Calculated properties

With PBEsol, we obtain for Chevrel-phase Mo₃Te₄ an average volume per atom of 24.7 Å3/atom. In the lab, Mo3Te4 (R-3) shows a volume of 24.94 Å³/atom (293 K, diffraction).